At the HSE06 level, SrBeS2 (I-42d) shows a calculated band gap of 3.59 eV.

At the r²SCAN level, UAuBi2 (P4/nmm) shows a formation energy of -0.31 eV/atom.

According to HSE06, InTiSBr5 (P2/m) has a calculated least direct gap of 2.70 eV.

According to r²SCAN, Ag2CoO2 (P-3m1) has a density of 8.37 g/cm³, an energy above competing phases of 9 meV/atom, a cohesive energy of 4.02 eV/atom and a states at Fermi level of 0.30 per eV per atom.

According to band-to-band tunnelling in the simulated diode, from HSE06-matched PBE bands, a 0.92-µm-thick GaAs layer doped at 1 × 10¹⁵ cm⁻³ has a log10 of the tunnelling current at breakdown of -13.1 A/cm².

At the r2SCAN+rVV10 level, the tetragonal dimolybdenum nitride(001) surface shows a work function of 3.81 eV. As measured, Mo2N (phase not stated) has a work function of 5.33 eV.

According to r²SCAN, ordered RhSn0.5Si0.5 (Pmmn) has a net magnetic moment of 0.00 μB/atom.

At the DD-r2SCANH level, NaVO2(OH)2 (P212121) shows a calculated band gap of 7.36 eV.

According to r²SCAN, epsilon-magnesium hydroxyphosphate has a volume of 10.4 Å³/atom.

According to r²SCAN, FeSi-type PdGa has a volume of 14.8 Å³/atom. In the lab, it shows a volume of 14.68 Å³/atom (295 K, diffraction).

At the r²SCAN level, Si: silicon with 2 B added and 3 Si removed, in charge state −1, structure 745c97 shows an energy from the start of -0.33 eV.

According to r²SCAN, hafnium(IV) nitride (P21/m) has a density of 10.34 g/cm³, an energy above competing phases of 70 meV/atom and a cohesive energy of 7.27 eV/atom. Measurements on Hf3N4 (cubic (c-Hf3N4), I-43d) find a density of 13.06 g/cm³.

According to r2SCAN+rVV10, BC2N (Amm2) has a volume of 8.8 Å³/atom.

At the PBEsol ΔSCF, scaled to measurement level, yttrium fluoride (P63/m) shows an estimated energy of Ce³⁺'s lowest 4f-5d absorption of 5.31 eV.

According to PBE bands corrected to HSE06 with PBE electron-phonon scattering, in energy-diffusion and device equations, a 20 µm thick 2H-Al3GaN4 layer with a doping concentration of 4 × 10¹⁵ cm⁻³ has a breakdown voltage of 8180 V and a peak field at breakdown of 4.95 MV/cm.

At the PBE level, the Li2Pt(21-30) surface (P6/mmm) shows a surface energy of 0.82 J/m2.